At the PBEsol level, rock salt TaC (biaxial ε_∥ = -1.6%, (110) plane) shows a DOS within ~0.2 eV of E_F of 0.302 states/eV per atom, a Fermi-surface average of v_F of 9.659 10⁵ m/s, a Drude plasma energy ħω_p averaged over directions of 8.419 eV, a direction-averaged resistivity scaling figure of merit (ρ_0λ) of 6.846 10⁻¹⁶ Ω m² and a half-trace of the in-plane stress tensor (compression negative) of -11.59 GPa. In the lab, unstrained TaC (Fm-3m) shows a plasma energy of 7.9 eV (fit to optical phase data).
At the LDA level, WMoPt4 (P4/mmm, #123) shows a DOS within ~0.2 eV of E_F of 0.685 states/eV per atom.
At the r2SCAN+rVV10 level, PbHg4S5 (Imm2, #44) shows a directional harmonic mean hole mass ⟨1/m_h*⟩⁻¹ of 1.713 m_0.
At the rVV10 level, BiPTe2I2 (Pm, #6) shows a heat of formation of -0.31 eV per atom.
At the r2SCAN level, B1 AlN ((001) plane strained biaxially by -3.6%, remaining dimensions unchanged) shows a lowest optical-branch frequency at the BZ center (negative for an imaginary mode) of 441.1 cm⁻¹, an orientationally averaged electronic relative permittivity ε_r,∞ of 4.578, a directionally averaged long-wavelength refractive index of 2.140 and a birefringence (n_e − n_o) of 0.037. When unstrained AlN (P63mc) is measured, the electronic permittivity is 4.6. When unstrained AlN (wurtzite, P63mc) is measured, the refractive index is 2.15 (300 K, infrared).
At the HSE12 level, Cu2InMnSe4 (I-42m) shows a DOS within ~0.2 eV of E_F of 0.297 states/eV per atom, a spin polarization ratio near the Fermi energy of 99.69 % and a maximum spin magnetic moment on a single atom of 4.488 μB.
At the r2SCAN+SOC level, LuPtP (P-6m2, #187) (lattice parameters set to YPtP values) shows a theoretical E_gap of 0.00 eV.
According to r2SCAN, Heusler TaCo2Ga (biaxial ε_∥ = -2.4%, (001) plane) has a net magnetic moment μ of 0.50 μB/atom.
According to HSE12s, NiRu3 (C2/m, #12) has a mean atomic volume of 12.5 Å³/atom.
At the PBEsol level, GaRh3 (I4/mmm) shows a DOS within ~0.2 eV of E_F of 0.812 states/eV per atom, a Fermi-surface average of v_F of 2.270 10⁵ m/s, a Drude plasma energy ħω_p averaged over directions of 3.169 eV, a basal-plane Drude plasma energy ħω_p of 3.226 eV, a c-axis unscreened plasma energy of 3.053 eV and a direction-averaged resistivity scaling figure of merit (ρ_0λ) of 18.28 10⁻¹⁶ Ω m².
At the DD-r2SCANH level, Ba2Y2O5 (C2/m) shows a theoretical E_gap of 5.22 eV.
According to HSE06, CaAuLi (Imm2, #44) (under 3 GPa pressure) has a mean atomic volume of 21.0 Å³/atom.